LaSeO3F (space group P-1, #2) was studied in HSE06+BSE (remark: doubtful), where its lowest direct exciton binding energy equals 1.597 eV, its energy of the lowest optically active exciton equals 4.169 eV and its index of refraction at 589 nm (excitons included) equals 1.803.
LiCaN (space group P42/mmc, #131) was studied in r2SCAN meta-GGA, where its formation energy from the elements equals -0.8 eV/atom. When LiCaN (Pnma) is measured, the formation enthalpy is -217 kJ/mol (powder, high-temperature oxide melt drop solution calorimetry).
MgInAlTe4 (space group I-4, #82) was studied in SCAN, where its reciprocal of the direction-averaged inverse hole effective mass equals 0.403 m_0.
Within GAM, PbTe (space group P63/mmc, #194) (-0.8% axial strain in the [11-20] direction) is found to have a lowest zone-center optical phonon frequency (negative if imaginary) of -57.11 1/cm.